Simulation summary

* Al11O15N (P1): r2SCAN volume 9.2 Å³ per atom
* A15 Ti3Ir (Pm-3n): PBEsol volume 15.2 Å³ per atom; vs observed: volume 15.71 Å³/atom (diffraction)